Computed values

Mn-Co-Ni compound MnCo4Ni3 in P-4m2, -1% uniaxial strain along [001] / MACE-MPA-0 (machine-learned potential) / volume 11.2 Å3/atom
cobalt copper cadmium nitride Co3Cu3Cd2N2 in P-4m2, +2.4% biaxial strain in the (001) plane / DFT-PBEsol / density of states N(E) averaged over approximately E_F ± 0.2 eV 0.412 states/eV per atom / spin polarization near E_F -11.20 % / maximum site-projected spin moment 0.910 μB / strain energy per atom 11.74 meV/atom / mean in-plane stress (negative in compression) 6.701 GPa
rhenium antimonide ReSb4 in P-1 / DFT-PBE / density of states N(E) averaged over approximately E_F ± 0.2 eV 0.343 states/eV per atom
SiGe3 in P-4m2, +3.6% biaxial strain in the (001) plane, other dimensions held / DFT-PBE / strain energy per atom 25.93 meV/atom / mean in-plane stress (negative in compression) 4.635 GPa
lithium manganese chloride Li2MnCl4 in Cmmm / r²SCAN+rVV10 / magnetic moment per atom 0.71 Bohr magnetons per atom
Au4BN2Cl in P4/mmm / PET-OMAD-S (machine-learned potential) / frequency of the lowest Γ-point optical mode (negative values denote imaginary frequencies) 25.95 cm-1
α-LiAlO2 in R-3m, +0.75% biaxial strain in the (0001) plane / HSE06@PBE / calculated minimum direct band gap 8.243 eV
MnFeIrNi5 in Pmm2 / PET-OMat-S (machine-learned potential) (remark: without LO-TO splitting) / maximum zone-center phonon frequency (no LO-TO splitting) 267 cm-1
delta-GaSe in P63mc, +0.5% uniaxial strain along [11-20] / DFT-r2SCAN / effective mass of electrons 0.14 m_0 [experiment: unstrained GaSe (phase not stated): electron mass = 1.6 m_e (along c, indirect-gap conduction band minimum)]
Ga3Se2S in Cm / PET-OMat-S+D3(BJ) (machine-learned potential) (remark: without LO-TO splitting) / maximum zone-center phonon frequency (no LO-TO splitting) 329 cm-1
LaLuAl2O6 in R32, +1% biaxial strain in the (0001) plane / DFT-PBE (remark: doubtful) / effective mass of electrons 2.03 m_0
dibismuth tritelluride in R-3m, -2.25% biaxial strain in the (0001) plane / GFN1-xTB (tight binding) / volume 29.8 Å3/atom [experiment: unstrained Bi2Te3 (R-3m): volume = 33.95 Å³/atom (diffraction)]
scandium orthoaluminate in Cm, -3.6% uniaxial strain along [001] / SevenNet-l3i5 (machine-learned potential) / strain energy per atom 6.335 meV/atom / applied uniaxial stress (σ > 0 for tension) -4.804 GPa
ruthenium molybdenum silicide RuMo2Si6 in P-3m1 / WC / calculated E_g 0.00 eV
α-quartz GeO2 in P3121 / r²SCANh / calculated minimum direct band gap 5.112 eV [experiment: band gap = 6.6 eV (hexagonal, quartz type)]
Ga6AlP3As4 in R3m, +1% biaxial strain in the (0001) plane / DFT-PBEsol / a 3.975 angstrom / c-axis lattice parameter 67.22 angstrom / density 4.537 g/cm³ / average nearest-neighbor distance 2.404 angstrom / shortest Ga–X distance (X in the first shell) 2.357 angstrom / distance from gallium to the furthest atom in its first coordination sphere 2.451 angstrom
indium(II) selenide, freestanding sheet / DFT-PBEsol / a 3.996 angstrom / average nearest-neighbor distance 2.640 angstrom / vertical distance between the top and bottom atoms 5.339 angstrom
tetragonal hafnium(IV) oxide / DFT-PBE / E_form -3.49 eV/atom [experiment: HfO2 (phase not stated): formation enthalpy = -1146 kJ/mol, or -3.959 eV/atom]
lithium titanium phosphide Li5TiP3 in C2/c / DFT-PBE / a 13.05 angstrom / lattice parameter b 5.875 angstrom / c-axis lattice parameter 8.226 angstrom / density 1.947 g/cm³ / average nearest-neighbor distance 2.446 angstrom / lattice angle β of the conventional cell 108.4 °
titanium tungsten silicide Ti3WSi4 in Pm / DFT-PBE / density of states N(E) averaged over approximately E_F ± 0.2 eV 0.558 states/eV per atom
Ge4S7Se in R3m / BLYP / volume 22.6 Å3/atom
Sn2Pb2CGe3 in R3m / PET-OMat-S (machine-learned potential) / elastic tensor component C44 19.69 GPa / Hill-averaged Poisson ratio 0.295 / polycrystalline longitudinal sound velocity 3.360 km s⁻¹ / speed of sound (shear waves, polycrystal) 1.811 km s⁻¹ / Debye temperature from elastic constants 197.7 K
GeSi2N4 in P2_1/m, -1.6% biaxial strain in the (001) plane / PBEsol+D3(BJ) / calculated E_g 3.61 eV
sphalerite zinc telluride, +2% biaxial strain in the (001) plane / DFT-PBE / volume 30.0 Å3/atom [experiment: unstrained ZnTe (F-43m): volume = 28.08 Å³/atom (diffraction)]
rock-salt europium sulphide, +1.6% uniaxial strain along [111] / PET-OMat-S (machine-learned potential) / volume 25.5 Å3/atom [experiment: unstrained EuS (Fm-3m): volume = 26.58 Å³/atom (diffraction)]
Au-Cd compound Au3Cd in Pm-3m, at 3 GPa / DFT-PBE / calculated E_g 0.00 eV
fluorite-type silicon(IV) oxide / HSE06@PBE / calculated minimum direct band gap 3.639 eV [experiment: SiO2 (P42/mnm): optical gap = 8.75 eV (single crystal, 290 K, optical absorption threshold)]
NaLi7O4 in Cm, +1% biaxial strain in the (010) plane / WC / effective mass of electrons 0.64 m_0
NbN in Fm-3m, at 12 GPa / rVV10 / density of states N(E) averaged over approximately E_F ± 0.2 eV 0.455 states/eV per atom / mean magnitude of the group velocity on the Fermi surface 8.433 10⁵ m/s
HfSiGe2 in P3m1 / PET-OMAD-S (machine-learned potential) (remark: doubtful: it relaxed to a cell whose proportions differ from the given one's by over 8%) / E_form 0.30 eV/atom
Hg3Pb2SiCl18, freestanding sheet / PBEsol+D3(BJ) / electron affinity (EA) 6.17 eV
GeSiS2Se2 in C2, C2 order with 50% unlike pairs / PBE+D3 / calculated E_g 1.80 eV